Simulation summary

Fe3Co2Pt (#164), in the unit cell of Fe3Co2Ni; DFT (r2SCAN); theoretical bandgap energy: 0.00 eV
Li (I4/mmm); DFT (r2SCAN); volume per atom: 21.0 A^3/atom [measured: Li (Im-3m): volume 21.61 Å³/atom (293 K, diffraction)]
ZrTa3C4 (#12), -1.6% uniaxial strain parallel to [100]; DFT (r2SCAN); distance from Zr to its farthest first-shell neighbor: 2.303 Å; mean lateral strain ε_lat: 0.414 %
KPH (#1), +1.5% uniaxial strain parallel to [100]; GW (G0W0@r²SCAN); theoretical bandgap energy: 3.76 eV
orthorhombic iron ditelluride; DFT (PBEsol); volume per atom: 20.3 A^3/atom [measured: volume 21.44 Å³/atom (diffraction)]
KSc2I6 (P-31m); PET-OMat-S (machine-learned potential); bulk elastic modulus: 10 GPa
Fe5Co2Ni (#160), +1.2% isotropic strain within the (0001) plane; MEAM (force field); energy relative to the unstrained structure: 4.099 meV/atom; mean biaxial stress (tension positive): 4.661 GPa
gamma-elemental nitrogen, P = 4 GPa; HSE06+D3; theoretical minimum direct band gap: 8.695 eV; direction-averaged hole mass m_h (harmonic mean): 3.098 m₀ [measured: N2 (Pa-3): optical gap 8.5 eV (film, 6 K, VUV absorption)]
Cs2PdHgBr6 (#139); DFT (LDA); onset energy of strong light absorption (abs. coeff. 10/μm): 1.633 eV; optical reflectivity at a wavelength of 589 nm: 23.76 %; refractive index at 589 nm: 2.690; k (589 nm): 0.704; refractive index at 193 nm: 1.970; k (193 nm): 0.727
Cu6AlGaPtO8 (#216); EV93; D(E) averaged from about 0.4 eV below to about 0.4 eV above E_F: 0.666 states/eV per atom; spin polarization near the Fermi level: -58.14 %; maximum site-projected spin moment: 0.573 μ_B
AgCo4 (#87); DFT (PBEsol); ρ: 9.808 g/cm³; mean nearest-neighbor separation: 2.419 Å; unit-cell parameter a: 5.673 Å; unit cell dimension c: 3.615 Å; mean distance d_avg of the 12 nearest atoms from the Ag site: 2.571 Å
Al3Mo2Cu (#123), in the unit cell of Ti3Mo2Cu; DFT (r2SCAN); D(E) averaged from about 0.2 eV below to about 0.2 eV above E_F: 0.831 states/eV per atom; single-crystal elastic constant C33: 99.55 GPa; single-crystal elastic constant C44: 75.71 GPa
Sc4PSeS2 (Imma), Imma order with 46% unlike pairs; DFT (r2SCAN); volume per atom: 18.7 A^3/atom
Be2Sn2P3Bi (#5); rVV10; volume per atom: 22.9 A^3/atom
UCo4In (#216); DFT (PBEsol) (remark: doubtful); magnetic moment per atom: 0.08 Bohr magnetons per atom
GaInO3 (P2/m); DFT (PBEsol); effective mass of electrons: 0.23 m₀